{"formula": "ordered InSe0.5S2.5", "sg": "P1", "xc": "M08-HX", "theoretical band gap [eV]": 4.2}
{"formula": "ThSi2-type YSi2", "sg": "I41/amd", "case": "+1.5% biaxial strain in the (001) plane, other dimensions held", "xc": "HSE06", "density of states within about 0.2 eV of the Fermi level [states/eV per atom]": 0.307, "energy relative to the unstrained cell [meV/atom]": 5.706, "mean in-plane stress, positive in tension [GPa]": 2.744}
{"formula": "CsRb2AsF6", "sg": "R3", "xc": "CAM-B3LYP", "elastic constant C33 [GPa]": 23.56, "elastic constant C44 [GPa]": 9.11, "Poisson's ratio (Hill average)": 0.372, "longitudinal speed of sound in a polycrystal [km/s]": 2.703, "transverse speed of sound in a polycrystal [km/s]": 1.220, "elastic Debye temperature [K]": 148.0}
{"formula": "wurtzite ZnO", "sg": "P63mc", "case": "uniaxial strain ε = -1% along [11-20]", "xc": "PBEsol", "remark": "without LO-TO splitting", "highest zone-center phonon [cm-1]": 533, "observed": "ZnO (P63mc): highest zone-centre phonon = 552 cm⁻¹ (the silent B1 mode, at 10 K, by inelastic neutron scattering, on a single crystal)"}
{"formula": "Ba2CaNbO6", "sg": "C2/m", "xc": "LAK", "density of states within about 0.2 eV of the Fermi level [states/eV per atom]": 0.918}
{"formula": "LiMoOsIn", "sg": "F-43m", "xc": "LDA", "density of states within about 0.2 eV of the Fermi level [states/eV per atom]": 0.143}
{"formula": "Ti2TaBi", "sg": "P4/mmm", "xc": "LAK", "formation energy [eV/atom]": 0.0}
{"formula": "Mg3PbSe4", "sg": "I-42m", "xc": "LDA", "remark": "doubtful: it includes the strain energy of another functional's geometry", "formation energy [eV/atom]": -1.0}
{"formula": "TaVCu6Zn4", "sg": "I4/mmm", "xc": "MACE-MPA-0 (machine-learned potential)", "volume [Å³/atom]": 13}
{"formula": "Pd4AuIn", "sg": "C2/m", "case": "at 12 GPa", "xc": "HSE06", "density of states within about 0.2 eV of the Fermi level [states/eV per atom]": 0.279}
{"formula": "Ga2SbBi", "sg": "P-4m2", "xc": "r²SCAN", "remark": "doubtful: two programs disagree under PBEsol", "density [g/cm³]": 6.423}
{"formula": "NbMo7", "sg": "P4/mmm", "xc": "AM05", "volume [Å³/atom]": 16}
{"formula": "BaSrScAsO6", "sg": "F-43m", "xc": "r²SCAN", "density [g/cm³]": 5.910, "mean distance to the nearest neighbour [Å]": 2.069, "lattice constant a [Å]": 7.913, "mean distance from the Sc site to its 6 nearest neighbours [Å]": 2.101}
{"formula": "C11b Cr2Al", "xc": "PBEsol", "density of states within about 0.2 eV of the Fermi level [states/eV per atom]": 0.858, "mean Fermi velocity [10⁵ m/s]": 2.710}
{"formula": "CaBi2SO3", "sg": "Cm", "xc": "PBEsol", "hole mass (harmonic mean over directions) [m_e]": 1.022, "shear modulus (Hill average) [GPa]": 16.00, "Young's modulus (Hill average) [GPa]": 40.47, "highest zone-centre vibration of the computed cell [cm⁻¹]": 484.9, "Poisson's ratio (Hill average)": 0.264, "longitudinal speed of sound in a polycrystal [km/s]": 2.835}
{"formula": "V2Co3", "sg": "Immm", "case": "at 12 GPa", "xc": "PBEsol", "lowest optical phonon at the zone centre (negative if imaginary) [cm⁻¹]": 126.8}
{"formula": "BaMgPO4F", "sg": "C2/c", "xc": "LDA", "remark": "doubtful", "hole mass (harmonic mean over directions) [m_e]": 2.211}
{"formula": "ordered Cs0.5Rb0.5LiHgTe2", "sg": "Cmm2", "xc": "vdW-DF3-opt2", "theoretical smallest direct gap [eV]": 1.376}
{"formula": "Ga2Al3P4As", "sg": "Imm2", "case": "at 2 GPa", "xc": "evGW0@r²SCAN", "theoretical smallest direct gap [eV]": 2.294}
{"formula": "ZnPd2Cu", "sg": "Fm-3m", "case": "+1.6% biaxial (110) strain at constant perpendicular cell length", "xc": "HSE06", "remark": "without LO-TO splitting", "highest zone-center phonon [cm-1]": 198}
{"formula": "B19 MoRh", "sg": "Pmma", "case": "under +4.5% shear between [100] and [001]", "xc": "r²SCAN", "lowest optical phonon at the zone centre (negative if imaginary) [cm⁻¹]": 114.4}
{"formula": "ZrSnS3Te", "sg": "P3m1", "xc": "rVV10", "volume [Å³/atom]": 26}
{"formula": "Ta5Mo", "sg": "Cmmm", "xc": "PET-OMat-S (machine-learned potential)", "formation energy [eV/atom]": -0.1}
{"formula": "Hf2OSe", "sg": "R3m", "xc": "TM", "density of states within about 0.2 eV of the Fermi level [states/eV per atom]": 0.413, "mean Fermi velocity [10⁵ m/s]": 4.744}
{"formula": "Au2Cu2SnSb", "sg": "I4mm", "case": "-1% biaxial strain in the (001) plane", "xc": "HSE06", "volume [Å³/atom]": 18}
{"formula": "TiPd7", "sg": "I4/mmm", "case": "+1.2% (100) biaxial strain", "xc": "PET-OMAD-S (machine-learned potential)", "volume [Å³/atom]": 15}
{"formula": "CsIn2", "sg": "Imma", "xc": "PBEsol", "density of states within about 0.2 eV of the Fermi level [states/eV per atom]": 0.797}
{"formula": "Ni2VSi3", "sg": "P-4m2", "xc": "HSE06", "theoretical band gap [eV]": 0.0}
{"formula": "MgV2O6", "sg": "C2/m", "xc": "DD-PBE0+SOC", "theoretical band gap [eV]": 5.0}
{"formula": "VPt2Ga", "sg": "Fm-3m", "xc": "LDA", "formation energy [eV/atom]": -0.4}
{"formula": "GaAl6P7", "sg": "R3m", "xc": "PBEsol", "theoretical band gap [eV]": 1.4}
{"formula": "TaPd2Zn", "sg": "P4/mmm", "xc": "OFR2", "remark": "doubtful", "mean Fermi velocity [10⁵ m/s]": 5.612}